Computed values

We ran DFT (r2SCAN) on cubic TaReTe (F4̄3m, #216) and found that its ρ is 13.58 g/cm3, its cohesive energy per atom is 5.82 eV per atom and its total DOS at the Fermi energy is 0.06 per eV per atom.
When monoclinic Si₃O₄BrCl₃ (C2, #5) is calculated with DD-r2SCANH with spin-orbit coupling, the calculated E_gap is 9.35 eV.
When monoclinic ordered GeSe₀.₅S₀.₅ (P2₁/m, #11) is calculated with hybrid DFT (HSE06), the calculated smallest direct gap is 1.62 eV. When GeSe0.5S0.5 (alloy, Pnma) is measured, the smallest direct gap is 1.38 eV (polarised absorption and photoreflectance).
We ran r2SCAN+rVV10 on rhombohedral LiMo₂S₄F (R3̄m, #166) and found that its ρ is 4.44 g/cm3, its signed distance to the hull of all other phases (positive above) is 34 meV atom⁻¹ and its cohesive energy per atom is 4.86 eV per atom.